First-principles data

When the tungsten vanadium molybdenum oxide WV2MoO10 [P-4, tetragonal] (-1% uniaxial strain along [100]) is calculated with LDA+U, the net magnetization is 0.14 μ_B/atom.
We ran PET-OMAD-S (machine-learned potential) on the silver vanadium oxide Ag3VO4 [P-1, triclinic] (+2% biaxial strain in the (001) plane) and found that its average volume per atom is 14.2 Å³ per atom. In the lab, unstrained Ag3VO4 (C2/c) shows a volume of 14.55 Å³/atom (153 K, diffraction).
We ran DFT (PBEsol) on the lithium calcium nitride Li4CaN2 [I41/amd, tetragonal] (on the lattice of Li4SrN2) and found that its computed minimum direct band gap is 1.295 eV.
When intermetallic TiNbMo2 [C2/m, monoclinic] (+1.5% shear strain between [001] and [010]) is calculated with DFT (PBE), the lowest zone-center optical phonon frequency (negative if imaginary) is 160.2 cm^-1.